PBEsol run on InSn3 (No. 225) finished: calculated band gap E_g = 0.00 eV
PBE run on Fe12Ni8B6Sn3 (No. 225) finished: a = 10.74 Å
LDA run on scrutinyite-type SnO2, +2% biaxial strain in the (010) plane, other dimensions held finished: ΔE vs. the undeformed cell = 12.20 meV atom⁻¹, mean in-plane stress (negative in compression) = 7.864 GPa
vdW-DF2 run on WSeTe, sheet, +1.5% uniaxial strain along a shortest lattice vector finished: E_vac − E_F = 5.13 eV
PBE run on Hg2SeTe (No. 115) finished: cell volume per atom = 33.8 Å³/atom
GFN1-xTB (tight binding) run on GeC (No. 58) finished: softest optical mode frequency at q = 0 (negative if unstable) = 113.1 cm^-1
PBEsol run on YSc2Al3N6 (No. 8) finished: calculated band gap E_g = 0.76 eV
r2SCAN run on Ba2ZrTiO6 (Fm-3m), +1% uniaxial strain along [110] finished: harmonic mean of the directional hole effective masses = 1.246 m_0, ΔE vs. the undeformed cell = 1.138 meV atom⁻¹, uniaxial normal stress (compression negative) = 2.640 GPa
PET-OMAD-S (machine-learned potential) run on Cd2HgSTe2 (No. 44), +1.6% uniaxial strain along [001] finished: cell volume per atom = 31.1 Å³/atom
WC run on W3Al (No. 223) finished: cell volume per atom = 15.3 Å³/atom
r2SCAN run on Co3Cu3Cd2N2 (No. 115), +2.4% biaxial strain in the (001) plane (remark: doubtful) finished: ΔE vs. the undeformed cell = 11.49 meV atom⁻¹, mean in-plane stress (negative in compression) = 6.319 GPa
LDA run on ThNi2 (Fd-3m), on the lattice of ThIr2 finished: density of electronic states g(E) within roughly 0.2 eV on either side of the Fermi level = 1.323 states/eV per atom, highest spin magnetic moment among all atomic sites = 0.000 Bohr magnetons
PBE run on Cs2KInI6 (Fm-3m), -2.4% biaxial strain in the (001) plane finished: ΔE vs. the undeformed cell = 6.830 meV atom⁻¹, mean in-plane stress (negative in compression) = -1.008 GPa
PBE run on Cr3P (No. 121), -3% biaxial strain in the (110) plane finished: calculated band gap E_g = 0.00 eV
r2SCAN run on cubic CsPbI3 finished: cell volume per atom = 51.2 Å³/atom [observed: CsPbI3 (Pnma): volume 44.39 Å³/atom (293 K, diffraction)]
GW (G0W0@PBE) run on CsSnIBr2 (P4/mmm), +2% uniaxial strain along [110] finished: calculated band gap E_g = 1.03 eV [observed: unstrained CsSnIBr2 (alloy, Pm-3m): band gap 1.65 eV (optical absorption onset)]
PBEsol+D3(BJ) run on SiBr4 (P21/c), at 0.5 GPa finished: m_e* = 1.14 m_0
PBE run on Li6NBr3 (No. 87), started as I4/m finished: calculated band gap E_g = 2.25 eV
SevenNet-l3i5+D3(BJ) (machine-learned potential) run on AgH4AsO4 (P2/m) (remark: doubtful: it relaxed to a cell whose proportions differ from the given one's by over 8%) finished: cell volume per atom = 9.5 Å³/atom
PBEsol run on MgGdCo4 (No. 216) (remark: not the ground state) finished: ρ_calc = 8.368 g/cm³, average nearest-neighbor distance = 2.579 Å, a = 6.919 Å, mean bond length between the Co site and its 6 nearest neighbours = 2.446 Å
r2SCAN run on In5AlN6 (No. 146) finished: m_e* = 0.08 m_0
PBEsol run on ThGa (Pnma) finished: cell volume per atom = 24.7 Å³/atom [observed: volume 25.58 Å³/atom (diffraction)]
PBEsol run on In3ScO6 (No. 148), R-3 order with 50% unlike pairs finished: m_e* = 0.26 m_0
LAK run on MnFe2Ni9 (Cmmm), +3% biaxial strain in the (100) plane finished: density of electronic states g(E) within roughly 0.4 eV on either side of the Fermi level = 0.417 states/eV per atom, spin polarization near the Fermi level = -40.04 %, highest spin magnetic moment among all atomic sites = 3.693 Bohr magnetons